Calculated properties

formula	space group	system	experiment	method	remark	result
GeCu2O4	C2/c	-0.5% biaxial strain in the (110) plane	unstrained GeCu2O4 (I41/amd): ordered moment = 0.89 μB (for Cu, 2 K, neutron powder diffraction)	HSE	-	calculated smallest direct gap 3.869 eV; largest spin moment on one atom 0.738 μB
In6GaN7	#146	-	-	mBJ	-	calculated smallest direct gap 0.824 eV
C6H4S4	#2	-	-	r²SCAN+rVV10	-	calculated smallest direct gap 1.834 eV
In2Ga3P5	Cm	-	Ga0.6In0.4P (alloy, F-43m): optical gap = 1.85 eV (continuous film 3-3.5 nm thick on GaP(111), made by In ion implantation and annealing, optical absorption edge extrapolation)	GGA-PBEsol	-	calculated smallest direct gap 1.113 eV
Sr2ZnO2Cl2	#12	-	-	HSE	-	calculated smallest direct gap 5.658 eV
Ag2SiO3	#19	uniaxial strain ε = +1.6% along [010]	-	r²SCAN	-	calculated smallest direct gap 1.047 eV
C10H14MgN4O8	P-1	-	-	rVV10	-	calculated smallest direct gap 3.126 eV
Ga2BP2As	I-4m2	on the lattice of Al2BP2As	-	HSE	-	calculated smallest direct gap 1.257 eV
C4H12Cl2PtS2	#14	pressure: 0.5 GPa	-	HSE06+D3	-	calculated smallest direct gap 4.086 eV
LiGe2P3	#9	-	-	HSE	-	calculated smallest direct gap 1.617 eV
TlSbF8	#38	-	-	evGW0@r²SCAN	-	calculated smallest direct gap 4.945 eV; median energy of the optical transitions 14.42 eV
P	#166	pressure: 6 GPa	P (black phosphorus, Cmce) at ambient pressure: hole mass = 0.166 m_e (single crystal, cyclotron mass, field perpendicular to bc plane, 10.4 meV, cyclotron resonance); P (orthorhombic layered black phosphorus, Cmce) at ambient pressure: band gap = 0.3 eV (electrical measurements)	HSE06+D3	-	calculated smallest direct gap 1.788 eV; hole mass (harmonic mean over directions) 0.617 m_e
FePb2C6P6	P-3	-	-	r²SCAN0	-	calculated smallest direct gap 2.605 eV
C7H10O5	#4	pressure: 6 GPa	-	GLLB-SC	-	calculated smallest direct gap 6.907 eV
CaSnSb2O8	#12	-	-	rMGGAC	-	calculated smallest direct gap 1.842 eV
C10H10Cl2HgN6O2	#2	pressure: 1 GPa	-	optPBE-vdW	-	calculated smallest direct gap 2.201 eV
ZnAl2SnO6	#146	-	-	LDA	-	calculated smallest direct gap 2.780 eV
HgGaCl4	P-1	-	-	rev-vdW-DF2	-	calculated smallest direct gap 2.692 eV
YCuP2Se6	#163	-	-	HLE16	-	calculated smallest direct gap 1.586 eV
C12H4F4Cl2O2	#2	-	-	HSE06+D3	-	calculated smallest direct gap 2.699 eV; hole mass (harmonic mean over directions) 2.475 m_e
GeIn2Te4	#82	-	-	M06-2X	-	calculated smallest direct gap 3.702 eV
C15H10O2	#2	pressure: 1 GPa	-	evGW0@r²SCAN	-	calculated smallest direct gap 3.574 eV
GeF4	#43	-	-	PBEsol+D3	doubtful: it relaxed to a cell whose proportions differ from the given one's by over 8%	calculated smallest direct gap 5.139 eV
Si4Ge3Sn	#25	under biaxial strain of +4.5% in the (010) plane, other dimensions fixed	-	B3LYP	-	calculated smallest direct gap 1.195 eV
Li2BaSiO4	#121	-	-	HSE	-	calculated smallest direct gap 6.512 eV
In2Al5P5Sb2	R3m	-	-	HSE	-	calculated smallest direct gap 1.107 eV
RaSr2Cd6As6	#162	-	-	HSE	-	calculated smallest direct gap 0.779 eV
Sc3GaAl3N7	R3m	-	-	WC	-	calculated smallest direct gap 1.827 eV
ScAl3N4	P-43m	-	-	r²SCAN0	-	calculated smallest direct gap 5.971 eV
Al4InP2Sb3	#44	-	-	r²SCAN+rVV10	-	calculated smallest direct gap 1.041 eV
ZrSeHBr	R3m	-	-	HSE06+D3(BJ)	-	calculated smallest direct gap 2.745 eV
InSiO3	#162	uniaxial strain ε = -1% along [1-100]	-	GW (G0W0 from r²SCAN)	-	calculated smallest direct gap 4.388 eV